First-principles data

Crystal, Symmetry, Method, Result, lab value
KIr4GaAl2Ge, P4/nmm, r2SCAN+rVV10, shear modulus μ 43 GPa; Young modulus 104 GPa, -
B1 VC, -, PBEsol, mean atomic volume 8.7 Å³/atom, volume = 9.14 Å³/atom (diffraction)